K2LiGaN2 in Ibam
functional: r2SCAN
atomic volume: 14.9 Å³ per atom

Mn3Fe2Se6 in P31m
functional: HSE06
calculated VBM–CBM gap: 1.65 eV

ZrCo2Be in Fm-3m
functional: PBE
ΔH_f: -0.24 eV/atom

AgCoF5 in P-1
functional: r²SCAN+U
atomic volume: 13.6 Å³ per atom
experiment: AgCoF5 (C2/c): volume 13.41 Å³/atom (293 K, diffraction)